compound & symmetry & case & theory & remark & result & measured \\
\hline
trigonal FeAlBP$_{3}$O$_{12}$ & P$\bar{3}$ & temperature: 300 & Boltzmann equation in the hybrid HSE06 & - & mean frequency-normalised phonon linewidth at 300 K from HSE06 Boltzmann transport 1.98 %; fractional contribution of the wave-like channel to κ$_{ph}$ at T = 300 K (BTE, HSE06 force constants) 9.92 % & - \\
Cs2PdC2 & P-3m1 & - & r2SCAN+rVV10 & - & cell volume per atom 29 Å³/atom & volume = 29.02 Å³/atom (diffraction) \\
tetragonal ThNi$_{2}$Si$_{2}$ & I4/mmm & - & DFT (r2SCAN) & - & ρ$_{calc}$ 8.54 g/cc; energy above the convex hull of competing phases 14 meV per atom; E$_{coh}$ 5.77 eV per atom; density of states at the Fermi energy 0.50 per eV per atom & density = 8.49 g/cm³ (ThCr2Si2 type, X-ray density, X-ray diffraction) \\
(001)-oriented monoclinic NdHf$_{3}$S$_{6}$ surface & C2/m & - & r2SCAN+rVV10 & - & E$_{vac}$ − E$_{F}$ 2.2 eV & - \\
MgAl2O4 & Imma & - & DD-RSH-CAM & - & theoretical band gap E$_{g}$ 8.7 eV & - \\
rhombohedral ordered PbSe$_{0.5}$S$_{0.5}$ & R$\bar{3}$m & - & r2SCAN+rVV10 & - & shear modulus μ 32 GPa; modulus of elasticity in tension 80 GPa & - \\
C16H20B2N2 & P-1 & - & G0W0 with the Bethe-Salpeter equation (from r2SCAN) & - & lowest G₀W₀-BSE excitation energy at Q = 0 3.28 eV; theoretical E$_{b}$ of the optical-gap exciton 0.80 eV & - \\
Li4La5Se7 & P-3m1 & - & r2SCAN+rVV10 & - & ΔH$_{f}$ -1.9 eV per atom & - \\
BeV4Se8 & F-43m & - & hybrid DFT (HSE06) & - & theoretical minimum direct band gap 1.09 eV & - \\
Th3Ni4In13 & Pm-3n & - & DFT (r2SCAN) & - & compression modulus 88 GPa & - \\
monoclinic AgAuAs$_{2}$Te$_{2}$ & P2$_{1}$/c & temperature: 600, bands: hse06, carriers: holes, doping: 19 & perturbation theory (r2SCAN) & - & AMSET input high-frequency relative permittivity 23.9 & - \\
cubic KBaPbTaO$_{6}$ & F$\bar{4}$3m & - & G0W0 from r2SCAN, with spin-orbit coupling where it matters, at 300 K & - & DOS mass of electrons m$_{de}$ from G0W0 quasiparticle bands 0.61 m0 & - \\
orthorhombic K$_{2}$ZrSi$_{3}$O$_{9}$·H$_{2}$O & P2$_{1}$2$_{1}$2$_{1}$ & - & DFT (r2SCAN) & - & cell volume per atom 14 Å³/atom & - \\
trigonal AlSi$_{8}$S & P$\bar{3}$m1 & temperature: 300 & r2SCAN+rVV10 & - & c-axis lattice thermal conductivity at 300 K from the Boltzmann transport equation with r2SCAN 4.13 W/m·K & - \\
monoclinic Rb$_{2}$BaSnTe$_{4}$ & P2$_{1}$/c & temperature: 300 & r2SCAN+rVV10 & - & c-axis lattice thermal conductivity at 300 K from the Boltzmann transport equation with r2SCAN 0.26 W/m·K & - \\
K2Mg4Bi2TeSe & P21 & (102) surface & r2SCAN+rVV10 & - & γ$_{surf}$ 0.4 J m⁻² & - \\
monoclinic BaCeN$_{2}$ & Cm & - & DFT (r2SCAN) & - & ρ$_{calc}$ 6.77 g/cc; E$_{coh}$ 5.14 eV per atom & - \\
monoclinic ordered ZnGe$_{0.5}$Si$_{0.5}$N$_{2}$ & P2$_{1}$ & - & G0W0 from r2SCAN & - & theoretical smallest vertical QP gap minus fundamental QP gap (G₀W₀ without e–h interaction) 0.00 eV & - \\
tetragonal Sr$_{2}$AlTaN$_{4}$ & I$\bar{4}$ & - & hybrid DFT (HSE06) & - & theoretical band gap E$_{g}$ 3.8 eV & - \\
hexagonal ScTi$_{2}$B$_{2}$N$_{2}$ & P6$_{3}$/mmc & - & DFT (r2SCAN) & - & cell volume per atom 10 Å³/atom & - \\
monoclinic In$_{2}$O$_{3}$ & C2/m & ISPIN = 1 & DFT (r2SCAN) & - & cell volume per atom 13 Å³/atom & In2O3 (R-3c): volume = 12.61 Å³/atom (diffraction) \\
tetragonal LaAgSe$_{2}$ & P$\bar{4}$2$_{1}$m & - & r2SCAN+rVV10 & - & lattice contribution to the thermal conductivity at 300 K, maximized over direction (Boltzmann equation, r2SCAN functional) 1.00 W/m·K & - \\
tetragonal SrHo$_{2}$PtO$_{5}$ & P4/mbm & - & DFT (r2SCAN) & 4f moments left out & magnetic moment 0.0 Bohr magnetons per atom & - \\
(20$\bar{1}$)-oriented monoclinic Cs$_{2}$BaPbV$_{2}$O$_{8}$ surface & P2$_{1}$ & - & DFT (r2SCAN) & - & γ$_{surf}$ 0.3 J m⁻² & - \\